First-principles data

Within DFT (PBE), a neutral Si vacancy (site 3 of 5) in W3GeSi5 (Cm) (27-atom cell, from the pure elements) is found to have an E_f of 2.40 eV.
the B27 SiTi(001) surface (slab thickness = 7.4 Å) was studied in DFT (PBEsol), where its DOS near EF (about ±0.2 eV) equals 1.045 states/eV per atom.
InAlGa2O6 (Cm) was studied in r2SCAN meta-GGA, where its calculated band-gap energy equals 2.88 eV.
Within DFT (PBEsol), the Al2As2GaP(11-20) surface (P3m1) (slab thickness = 4.0 Å) is found to have an electron affinity of 3.79 eV.
the ordered GeS0.5Te0.5(010) surface (Cm) (slab thickness = 8.1 Å) was studied in DFT (PBE), where its γ_surf equals 0.20 J m⁻².
Within r2SCAN meta-GGA, the trigonal Te(0001) surface (slab thickness = 17.9 Å) is found to have a γ_surf of 0.47 J m⁻².
rock salt NZr was studied in r2SCAN meta-GGA, where its DOS near EF (about ±0.4 eV) equals 0.321 states/eV per atom.
Within HSEsol, GaAlS3 (gallium aluminum sulfide) (R3c) is found to have a calculated band-gap energy of 2.59 eV.
the CNNbW(010) surface (Cm) (slab thickness = 8.7 Å) was studied in DFT (PBE) (remark: doubtful: it includes the strain energy of another functional's geometry), where its γ_surf equals 3.28 J m⁻².
Within DFT (PBE), Fe2Pt8CoNi5 (I-42m) is found to have a density of 15.49 g/cc, an average distance from each atom to its closest neighbor of 2.604 Å, a length of lattice vector a of 5.344 Å, a cell length c of 15.20 Å, a mean interatomic distance between nickel and its 12 nearest neighbouring atoms of 2.665 Å and a mean interatomic distance between cobalt and its 12 nearest neighbouring atoms of 2.616 Å.
Neutral V_{Si} in CaPd2Si2 (calcium palladium silicide) (I4/mmm) (25-site supercell, all Δμ = 0 relative to the elemental phases) was studied in DFT (PBE) (remark: doubtful: it includes the strain energy of another functional's geometry), where its E_f equals 1.69 eV.
Within r2SCAN meta-GGA, neutral Vac_{S} (next to 3 W) in WVS4 (tungsten vanadium sulfide) (P-6m2) (24-site supercell, all Δμ = 0 relative to the elemental phases) (remark: doubtful: it includes the strain energy of another functional's geometry) is found to have an E_f of 3.11 eV.
Within r2SCAN meta-GGA, a freestanding sheet of NbS2 (niobium sulfide) is found to have an electron work function of 5.49 eV.
the CdPb2S2Se(10-10) surface (P-3m1) (slab thickness = 3.6 Å) was studied in SevenNet-0 (machine-learned potential), where its γ_surf equals 0.30 J m⁻².
Within r2SCAN meta-GGA, the ordered MgS0.25Se0.75(11-20) surface (P-6m2) (slab thickness = 8.9 Å) is found to have an average distance from each atom to its closest neighbor of 2.517 Å, a film thickness (nucleus to nucleus) of 7.081 Å and a shortest nearest-neighbor distance of 2.433 Å.
Within AM05, ordered SnS1.5Te0.5 (P3m1) is found to have a DOS near EF (about ±0.4 eV) of 0.253 states/eV per atom.
Within DFT (PBEsol), the (11-20) surface of HfMoN2 (hafnium molybdenum nitride) (P-6m2) (slab thickness = 5.4 Å) is found to have a DOS near EF (about ±0.2 eV) of 0.238 states/eV per atom.
Within PBEsol+D3(BJ), the Mg2S3Te3Zn4(010) surface (Cm) (slab thickness = 6.2 Å) is found to have a calculated band-gap energy of 2.40 eV.
MgCd2ZnTe4 (I-4) was studied in DFT (PBEsol), where its me* equals 0.09 m_0.
Within MACE-MPA-0 (machine-learned potential), Cu_{Co} in SrCo2As2 (strontium cobalt arsenide) (I4/mmm) (1/10 substitution) is found to have a substitutional energy of 0.50 eV.
AsAuCu2S3Se (Cm) was studied in DFT-LDA (remark: doubtful: it includes the strain energy of another functional's geometry), where its ΔH_mix relative to AuCu2AsS4 (P-42m) and AuCu2AsSe4 (P-42m) equals 1.286 meV per atom.
FHSr (F-43m) was studied in r2SCAN meta-GGA, where its density equals 3.634 g/cc, its average distance from each atom to its closest neighbor equals 2.518 Å, its mean interatomic distance between fluorine and its 4 nearest neighbouring atoms equals 2.518 Å and its mean interatomic distance between hydrogen and its 4 nearest neighbouring atoms equals 2.518 Å.
Within LAK, the (11-20) surface of In4GaP3As2 (R3m) (6.2 Å film) (remark: doubtful: it includes the strain energy of another functional's geometry) is found to have a γ_surf of 0.67 J m⁻².
Within r2SCAN meta-GGA, a freestanding sheet of SnNbVS6 (tin niobium vanadium sulfide) (Cm) (2 ML) is found to have a net spin moment of 0.19 Bohr magnetons per atom.
In experiments on bulk ClLi (NaCl structure, Fm-3m), the band gap is 9.4 eV. Within r2SCAN meta-GGA, the B1 ClLi(110) surface (slab thickness = 19.7 Å) is found to have a calculated band-gap energy of 5.95 eV.
HfZrNb2N4 (Pmm2) was studied in SCAN (remark: doubtful: it includes the strain energy of another functional's geometry), where its ΔH_mix relative to HfNbN2 (P-6m2) and ZrNbN2 (P-6m2) equals 0.621 meV per atom.
Within DFT (PBEsol), the (001) surface of HfTa2Si6 (hafnium tantalum silicide) (C222) (slab thickness = 13.3 Å) is found to have a DOS near EF (about ±0.2 eV) of 0.501 states/eV per atom.
ordered CdS0.5Te0.25Se0.25 (Pm) was studied in DFT-LDA, where its ΔHf equals -0.54 eV/atom.
S substituting for As in PtAs2 (Pa-3) (6.25% S) was studied in DFT (PBE), where its length of lattice vector a equals 6.059 Å, its avg. dopant–NN distance (4 neighbors) equals 2.495 Å and its ΔV/V (per-atom volumes) equals 0.051 %.
When SrPtAs (P63/mmc) is measured, a = 4.244, c = 8.989 Å (powder X-ray diffraction). SrPtAs (P63/mmc) was studied in DFT (PBE), where its length of lattice vector a equals 4.292 Å and its cell length c equals 9.101 Å.
Within HSE06@PBE, a sheet of InGaSe2 (P63mc) (2 layers) (remark: doubtful) is found to have a valence band maximum below the vacuum level of 6.11 eV.
A freestanding sheet of HfSnS4 (hafnium tin sulfide) (C2/m) (2 ML) was studied in PBE+D3(BJ), where its calculated band-gap energy equals 0.31 eV.